The neutral Se vacancy in TiMoS$_{2}$Se$_{2}$ (P$\bar{6}$m2) (24-atom host supercell) was studied in PBE+D3(BJ) (remark: doubtful), where its density of states within about 0.4 eV of the Fermi level equals 0.412 states/eV per atom. Within PBE+D3(BJ), a (101)-oriented surface of rutile stannic oxide (P4$_{2}$/mnm) (10.8 Å thick) is found to have an electron affinity of 6.56 eV. Experiment gives SnO2 (P42/mnm) an electron affinity of 4.8 eV. C substituting for N (next to 3 Si) in Ge3Si3N8 (R3) (1 in 16) was studied in HSE06@PBE (remark: doubtful), where its calculated widest gap near the Fermi level equals 2.205 eV. Al$_{3}$InP$_{2}$AsSb (Pmm2) was studied in DFT-PBE, where its volume equals 25.0 Å³ per atom. A Sn substitutional on Ge in FeSi-type rhodium germanide (1 out of 16) was studied in DFT (r2SCAN), where its lattice constant a equals 4.924 Å, its mean distance from the doped site to its 13 nearest neighbours equals 2.890 Å and its change in volume per atom equals 1.154 %. A (001)-oriented surface of ordered GaP$_{0.5}$As$_{0.5}$ (C2/m) (13.6 Å thick) was studied in PBEsol+D3+SOC, where its work function equals 5.05 eV. Within GW (G0W0@PBE), Tl3AsSe2S (Cm) is found to have a calculated band gap of 1.23 eV. Within PBE0, Al substituting for Zn (site 1 of 3) in Cd3Zn3S5Te (P3m1) (1 in 9) (remark: doubtful) is found to have a net spin moment of the cell of 0.000 μB and a largest spin moment on one atom of 0.000 μB. Within DFT (r2SCAN), face-centered cubic magnesium metal is found to have a density of states within about 0.2 eV of the Fermi level of 0.444 states/eV per atom and a mean Fermi velocity of 11.16 10⁵ m/s. ordered Al$_{0.25}$In$_{0.75}$N (P$\bar{4}$3m) was studied in DFT-PBEsol, where its calculated band gap equals 0.48 eV. The neutral H interstitial in WC-type niobium mononitride (36-atom supercell, N-rich conditions) was studied in DFT-PBEsol, where its defect formation energy equals 0.68 eV. Within r2SCAN+rVV10, a sheet of GeSb2S2Te2 (R3m) (2 layers) (remark: doubtful) is found to have an electron affinity of 5.73 eV. MnFe$_{4}$B$_{2}$Si (I4/mcm) was studied in TPSS (remark: doubtful: it includes the strain energy of another functional's geometry), where its energy of formation equals -0.40 eV per atom. Within DFT-PBEsol, ordered Hf$_{0.5}$Ti$_{0.5}$N (P4/mmm) is found to have a density of states within about 0.2 eV of the Fermi level of 0.417 states/eV per atom and a mean Fermi velocity of 7.248 10⁵ m/s. Within DFT (r2SCAN), ZrTiSi2Ge2 (P2) is found to have a lattice constant a of 6.204 Å, a lattice constant b of 5.049 Å, a lattice constant c of 6.207 Å, a density of 5.819 g/cm³, a mean distance to the nearest neighbour of 2.610 Å and a β of the conventional cell of 91.36 °. Within DFT-PBE, Al5AsP2Sb2 (P1) is found to have a hole mass (harmonic mean over directions) of 0.290 m_e and an energy of mixing from Al5As3Sb2 and Al5P3Sb2 in the C2 structure of 0.798 meV/atom. Within PBE+D3, a (11$\bar{2}$0)-oriented surface of ordered In$_{0.5}$Ga$_{0.5}$Sb (P3m1) (4.5 Å thick) is found to have an ionization potential of 5.03 eV. Within PBE+D3(BJ), In substituting for Mg in Mg2GaAl3O8 (C2/m) (1 in 4) (remark: doubtful: it includes the strain energy of another functional's geometry) is found to have a substitution energy of 6.05 eV. Within revPBE, a (001)-oriented surface of W$_{4}$GaS$_{8}$ (F$\bar{4}$3m) (9.8 Å thick) is found to have a work function of 4.57 eV. A (10$\bar{1}$0)-oriented surface of hexagonal cadmium telluride (15.8 Å thick) was studied in HSE06@PBE, where its ionization potential equals 5.66 eV. In the lab, CdTe (F-43m) shows an ionisation energy of 5.9 eV (photoemission threshold). lead(II) selenide (Cmcm) was studied in rev-vdW-DF2, where its volume equals 28.7 Å³ per atom. In experiments on PbSe (Fm-3m), the volume is 28.71 Å³/atom (diffraction). Within DFT-PBE, the neutral O interstitial in iron (I4/mmm) (32-atom supercell, referenced to the pure elements) is found to have a defect formation energy of -0.09 eV. magnesium metasilicate (C2/m) was studied in MACE-MPA-0 (machine-learned potential), where its volume equals 9.4 Å³ per atom. Measurements on MgSiO3 (Pbca) find a volume of 10.42 Å³/atom (diffraction). Within DFT (r2SCAN), a Zn substitutional on Si (next to 6 Ni and 3 Pd) in PdNiSi (P31m) (1 out of 9) is found to have a density of states within about 0.4 eV of the Fermi level of 0.353 states/eV per atom.